Computed values

Compound & Symmetry & System & experiment & Method & Remark & Result \\
\hline
Zr2SSe3 & - & sheet, on the lattice of Mo2SSe3 & - & r²SCAN & - & workfunction 5.46 eV \\
Ti2Ta2NbVC6 & #38 & -3% uniaxial strain along [001] & - & r²SCAN & - & cell length a 4.408 Å; length of lattice vector b 4.420 Å; unit cell dimension c 12.75 Å; density 9.007 g cm⁻³; average distance from each atom to its closest neighbor 2.089 Å; distance from tantalum to the closest atom in its first coordination shell 2.114 Å \\
Ga4AlBN6 & P3m1 & - & - & GGA-PBEsol & - & conduction-band effective mass 0.26 m0 \\
TaAl5 & R-3c & +1.5% uniaxial strain along [0001] & - & GGA-PBEsol & - & calculated electronic band gap 0.00 eV \\
theta-Al2Cu & I4/mcm & at 9 GPa & - & LDA & - & density of states N(E) averaged over approximately EF ± 0.2 eV 0.320 states/eV per atom \\
Ga5AlAs6 & #156 & +2.4% biaxial strain in the (0001) plane & - & GGA-PBEsol & - & cell length a 4.103 Å; unit cell dimension c 19.39 Å; density 4.847 g cm⁻³; average distance from each atom to its closest neighbor 2.456 Å; distance from arsenic to the closest atom in its first coordination shell 2.452 Å; largest As–ligand distance in the first coordination shell 2.494 Å \\
delta1-MoN & - & - & MoN (P63mc): volume 10.01 Å³/atom (diffraction) & PET-MAD-S 1.6 (machine-learned potential) & - & average volume per atom 10.1 Å³ per atom \\
MoSe2 & - & 2D form, +2.4% uniaxial strain in its plane, at right angles to a shortest lattice vector & - & Stillinger-Weber (force field) & without LO-TO splitting & highest optical phonon frequency at Γ 404 1/cm \\
Ca2Mn2N & #123 & - & - & AM05 & - & net magnetic moment μ 0.00 μ_B/atom \\
HgV2S4 & #227 & - & - & r²SCAN & doubtful: it includes the strain energy of another functional's geometry & E_f -0.88 eV/atom \\
monoclinic InGaO3 & #12 & at 2.5 GPa & - & LDA & - & conduction-band effective mass 0.19 m0 \\
AgLiS & #63 & +1% biaxial strain in the (010) plane & - & LDA & - & average volume per atom 17.3 Å³ per atom \\
ordered Al0.25Ga0.75Te0.375Se0.375S0.25 & #6 & at 3 GPa & - & PBE+D3(BJ) & - & conduction-band effective mass 0.51 m0 \\
YPbPS & #123 & -4.5% biaxial strain in the (001) plane & - & GGA-PBE & without LO-TO splitting & highest optical phonon frequency at Γ 273 1/cm \\
LiHgH2 & #123 & at 10 GPa & - & LDA & - & average volume per atom 9.8 Å³ per atom \\
Cd2MnSeTe2 & #44 & -3% biaxial strain in the (001) plane & - & LDA & - & net magnetic moment μ 0.83 μ_B/atom \\